Within DFT-PBEsol, tetragonal ZnIn2GeN4 (I-42m, tetragonal) is found to have a cell volume per atom of 13.3 A^3/atom.
orthorhombic Y2Ir2Cu (Immm, orthorhombic) was studied in DFT-HSE06, where its wavenumber of the lowest-lying optical phonon at the Brillouin zone centre (negative if imaginary) equals 85.86 1/cm.
Within DFT-PBEsol, Sr2Sn3O8 (C2/m) is found to have a ΔEf of -2.19 eV per atom.
tetragonal BaCo2Ge2 (I4/mmm, tetragonal) was studied in MACE-MPA-0 (machine-learned potential), where its wavenumber of the lowest-lying optical phonon at the Brillouin zone centre (negative if imaginary) equals 92.29 1/cm.
SrCu2Al (R-3m) was studied in DFT-PBEsol, where its cell volume per atom equals 20.6 A^3/atom.
NiTe (R-3m) (+2% uniaxial strain along [1-100]) was studied in r2SCAN+D3(BJ), where its cell volume per atom equals 21.0 A^3/atom. In the lab, unstrained NiTe (P63/mmc) shows a volume of 18.45 Å³/atom (diffraction).
monoclinic BiSb3S4Te2 (Cm, monoclinic) ([010] axis strained uniaxially by +1%) was studied in PBEsol+D3(BJ), where its calculated minimum direct energy gap equals 0.647 eV.
tetragonal Y3Lu3Ru4In2 (I4/mmm, tetragonal) was studied in DFT-PBEsol, where its calculated energy gap equals 0.00 eV.
Within DFT-PBEsol, monoclinic ordered Mg0.2Cd0.6Hg0.2Se0.2Te0.8 (Cm, monoclinic) is found to have a conduction-band effective mass of 0.05 m_0.
Within rev-vdW-DF2, orthorhombic BN (Fmm2, orthorhombic) ((010) biaxial strain, ε = -2%) is found to have a calculated minimum direct energy gap of 4.647 eV. Measurements on BN (hexagonal (h-BN), P63/mmc) find a smallest direct gap of 6.45 eV (film, doped, 300 K, photocurrent excitation spectroscopy).
Within DFT-HSE06, rhombohedral WAg5 (R32, rhombohedral) is found to have a K0 of 126 GPa.
Within DFT-r2SCAN, orthorhombic PdCu3 (Cmcm, orthorhombic) (in the unit cell of PdZn3) is found to have an avg. NN distance rNN of 2.659 Å and a ⟨dNN⟩ (Cu site, 12-fold coordination) of 2.702 Å.
rhombohedral Pb2Zn3Se4Te (R3m, rhombohedral) was studied in SevenNet-0 (machine-learned potential) (remark: without LO-TO splitting), where its highest-frequency Γ mode without LO–TO splitting equals 191 1/cm.
Zr2AuCu (P4/mmm) was studied in DFT-PBEsol (remark: without LO-TO splitting), where its highest-frequency Γ mode without LO–TO splitting equals 204 1/cm.
BaSrW2O8 (I-4) was studied in DD-r2SCANH, where its calculated energy gap equals 7.69 eV.
rhombohedral ordered AlAs0.4Sb0.6 (R-3m, rhombohedral) ((11-20) biaxial strain, ε = -3%) was studied in DFT-PBEsol (remark: without LO-TO splitting), where its highest-frequency Γ mode without LO–TO splitting equals 297 1/cm.
Within DFT-HSE06, orthorhombic ordered MoTa0.5Nb0.5C2 (Pmmm, orthorhombic) is found to have an average DOS within approximately ±0.2 eV of the Fermi level of 0.384 states/eV per atom.
GeSi4 (I-4m2) was studied in DFT-HSE06, where its calculated energy gap equals 1.06 eV. In the lab, Si0.8Ge0.2 (alloy, amorphous) shows an optical gap of 1.62 eV (film, hydrogenated (a-Si1-xGex:H), glow discharge).
Within DFT-PBEsol, tetragonal SrAgSi (I-4m2, tetragonal) is found to have a ΔEf of -0.35 eV per atom.
Within PET-OMAD-S (machine-learned potential), hexagonal AlIn2As3 (P6_322, hexagonal) is found to have a K0 of 70 GPa.
Within r2SCAN+D3(BJ), Sr2SeH2 (I4/mmm) (remark: without LO-TO splitting) is found to have a highest-frequency Γ mode without LO–TO splitting of 974 1/cm.
Within DFT (LDA), orthorhombic CuAg (Pmmn, orthorhombic) is found to have a cell volume per atom of 13.7 A^3/atom.
CaAu3B (P-6m2) was studied in DFT-PBEsol, where its average DOS within approximately ±0.2 eV of the Fermi level equals 0.379 states/eV per atom, its free-carrier plasma energy averaged over all directions equals 6.240 eV, its in-plane Drude plasma frequency equals 5.162 eV, its free-carrier plasma energy in the c direction equals 7.969 eV, its mean ρ0 × λ over crystal directions equals 11.18 10⁻¹⁶ Ω m² and its resistivity–mean free path product in the basal plane equals 14.87 10⁻¹⁶ Ω m².
Within DFT-r2SCAN, La2S2Te (P-3m1) is found to have a cell volume per atom of 30.5 A^3/atom.